First-principles data

Mg2InPN4 (space group Pmn2_1) was studied in DFT (r2SCAN), where its lattice thermal conductivity along the a axis at room temperature from the Boltzmann transport equation with r2SCAN equals 33.16 W/(m K), its b-axis κl at room temperature obtained by solving the BTE with the r²SCAN functional equals 25.15 W/(m K), its κph ∥ c (300 K, BTE, r2SCAN) equals 33.76 W/(m K), its Λ at κ_cum/κL = 0.5 (r2SCAN phonon BTE, 300 K) equals 361.1 nm, its lattice contribution to the thermal conductivity at room temperature (directional average, single isotope per element, r2SCAN + BTE) equals 31.23 W/(m K) and its proportion of heat-carrying phonon scattering due to four-phonon interactions in an r2SCAN BTE calculation at room temperature equals 2.1 %.
Zn4B6O12Se (space group I-43m) was studied in DFT (r2SCAN), where its heat of formation equals -2.23 eV/atom.
Mn2GaGe (manganese gallium germanide) (space group I4mm) was studied in DFT (r2SCAN), where its highest magnetic moment on any atom equals 3.52 μ_B, its magnetic polarization J equals 0.01 T and its absolute DOS spin polarization at EF equals 29 %.
Within strained cells' levels (r2SCAN, without spin-orbit coupling), Ag2AlBSe4 (space group I-4) is found to have an electron deformation potential of 6.1 eV.
The (110) face of Ni-Ga compound NiGa5 (space group I4/mcm) (treated as non-magnetic) was studied in DFT (PBEsol), where its E_surf equals 0.84 J/m2.
Er6Ni2Ga (space group Immm) was studied in DFT (r2SCAN), where its photon-energy span of the hyperbolic band equals 0.00 eV, its C*ab equals 5, its CIE 1976 lightness (L*) equals 79, its CIE a* equals 0.00, its b* (yellowness/blueness) equals 5 and its smallest principal value of ħω_p equals 1.63 eV.
Within hybrid DFT (HSE06), Ba3Mo2O9 (barium molybdenum oxide) (space group R-3c) is found to have a calculated smallest direct band-gap energy Eg,dir of 4.40 eV, a calculated Eg (with SOC) of 4.35 eV, a ρ of 5.98 g/cc and a decomposition energy (negative if stable) of 23 meV per atom.
Within r2SCAN+U, ludwigite-type Ni2AlO2(BO3) is found to have a highest magnetic moment on any atom of 1.69 μ_B, a magnetic polarization J of 0.00 T and an energy of the lowest non-ferromagnetic order relative to the ferromagnetic state of -6 meV per magnetic atom.
the Cu-Ag compound Cu23Ag17 (space group P1) was studied in r2SCAN, with independent particles, where its film extinction coefficient at 248 nm equals 1.79 and its n_film(248 nm) equals 1.22.
Zn3Ta2O8 (zinc tantalum oxide) (space group C2/c) was studied in DFT (r2SCAN), where its bulk modulus B equals 133 GPa.
Within r2SCAN+U, CuCrTeO6 (space group P2_1) (remark: the magnetic order is undecided) is found to have a highest magnetic moment on any atom of 1.85 μ_B, a magnetic polarization J of 0.00 T, an absolute DOS spin polarization at EF of 0.00 % and an energy of the lowest non-ferromagnetic order relative to the ferromagnetic state of -46 meV per magnetic atom.
Within DFT (r2SCAN), the Mg-Zn compound Mg5Zn6 (space group Cmmm) is found to have a magnetic moment of 0.00 Bohr magnetons per atom.
Within DFT (r2SCAN), inverse spinel magnesium gallate (space group Imma) is found to have a ρ of 5.34 g/cc, a decomposition energy (negative if stable) of 5 meV per atom and a crystal binding energy relative to isolated atoms of 5.04 eV/atom. When MgGa2O4 (inverse spinel, Fd-3m) is measured, the density is 5.33 g/cm³.
VSeBr (space group I-4m2) was studied in DFT (r2SCAN), where its bulk modulus B equals 37 GPa.
Within DFT (r2SCAN), the (0001) surface of Nb5Ge3B (space group P63/mcm) is found to have a work function of 3.56 eV.
Li2HfO3 (lithium hafnate) (space group Cmmm) was studied in r2SCAN, harmonic, where its softest optical mode frequency at the Γ point (r2SCAN, negative for an unstable mode) equals 217 1/cm, its highest optical phonon frequency at the Gamma point calculated with r2SCAN without LO/TO splitting equals 657 1/cm, its ω_min at cell-doubling q-points (r2SCAN, negative if imaginary) equals 13 1/cm, its frequency of the most unstable phonon mode from r2SCAN (negative, or 0 if all modes are stable) equals 0 1/cm, its r²SCAN maximum phonon frequency ω_max equals 802 1/cm and its first moment of the normalized r2SCAN phonon density of states equals 368 1/cm.
Within hybrid DFT (HSE06), CrP2O7 (space group P2_1) is found to have a calculated band gap Eg of 2.11 eV.
Within DFT (r2SCAN), the Na-Au-Al compound Na4Au3Al (space group I4/mcm) is found to have a volume per atom of 21.8 Å^3/atom.
Within r2SCAN+rVV10, TlYS2 (thallium yttrium sulfide) (space group R-3m) is found to have a heat of formation of -1.74 eV/atom.
Na3GaS3 (space group P21/c) was studied in r2SCAN, of the electrons alone, at long wavelengths, where its birefringence magnitude equals 0.036 and its refractive index (RI) equals 1.916.
Within hybrid DFT (HSE06), Li4VO4F (space group Cc) is found to have a calculated band gap Eg of 5.73 eV.
Within DFT (r2SCAN), CaB2C2 (space group I4/mcm) is found to have a volume per atom of 10.6 Å^3/atom.
CdZn3S4 (space group Pmn21) was studied in r2SCANh, where its calculated band gap Eg equals 3.02 eV. Experiment gives Cd0.25Zn0.75S (alloy, P63mc) a band gap of 3.2 eV (film, optical absorption).
Within r2SCAN+rVV10, GaCrSe3 (space group Pnma) is found to have a highest magnetic moment on any atom of 2.91 μ_B, a magnetic polarization J of 0.00 T and an energy of the lowest non-ferromagnetic order relative to the ferromagnetic state of -3 meV per magnetic atom.